| Compound | Space group | System | Method | Remark | Result | expt. |
|---|---|---|---|---|---|---|
| MnP-type WP | Pnma | - | DFT-r2SCAN | - | volume 14.5 Å³ per atom | volume 14.39 Å³/atom (diffraction) |
| Mo4Ag | P-1 | - | DFT-r2SCAN | - | volume 16.0 Å³ per atom | - |
| wurtzite-derived Zn2PN3 | - | uniaxially strained by +2% along [100] | DFT-r2SCAN | - | lattice constant a 9.515 Å; lattice constant b 5.412 Å; lattice constant c 4.913 Å; density 5.349 g/cm³; mean distance to the nearest neighbour 1.761 Å; shortest distance from P to its first shell of neighbours 1.618 Å | Zn2PN3 (Cmc21): a = 9.418, b = 5.44, c = 4.948 Å (powder X-ray diffraction, on the paper's own axes) |
| Cs2TeSOF4 | Cm, #8 | - | DFT-r2SCAN | - | formation energy -2.03 eV per atom | - |
| MgCd2ZnTe4 | Amm2 | - | DFT-PBEsol | - | transverse speed of sound in a polycrystal 1.686 km/s; elastic Debye temperature 176.9 K | - |
| CdLi2I4 | Cmmm, #65 | - | OFR2 | - | calculated band gap 2.29 eV | - |
| ordered Cd0.25Zn0.75Se | R3m, #160 | under biaxial strain of +2.4% in the (11-20) plane | Stillinger-Weber (force field) | - | energy relative to the unstrained cell 9.620 meV/atom; mean in-plane stress, positive in tension 2.664 GPa | - |
| InGa2TeSSe | Cm | - | rev-vdW-DF2 | - | hole mass (harmonic mean over directions) 0.734 m_e | - |
| Ti3NbMoAl | I4/mmm | - | PET-MAD-S 1.6 (machine-learned potential) | - | lowest optical phonon at the zone centre (negative if imaginary) 86.63 cm⁻¹ | - |
| Nb6Pt3CuNi2 | C2/m | - | DFT-r2SCAN | without LO-TO splitting | highest zone-center phonon frequency 267 cm⁻¹ | - |
| HfSi3CGe3 | R3m, #160 | - | PET-OMat-S (machine-learned potential) | without LO-TO splitting | highest zone-center phonon frequency 637 cm⁻¹ | - |
| Cu2ScInO2Te2 | P4mm, #99 | - | DFT-HSE06 | - | volume 17.6 Å³ per atom | - |
| NiCoPt2 | C2/m, #12 | - | DFT-HSE06 | - | net magnetic moment 0.90 μB per atom | - |
| Zn3BeTe4 | Pm, #6 | - | DFT-r2SCAN | - | formation energy -0.52 eV per atom | - |
| Zn2MgSeTe2 | P3m1, #156 | uniaxially strained by +2.4% along [0001] | MS-PBEl | - | energy relative to the unstrained cell 2.898 meV/atom; uniaxial stress, positive in tension 1.449 GPa | - |
| In2Al5As6Sb | R3m | - | GW (G0W0@HSE06) | doubtful | calculated band gap 0.76 eV | - |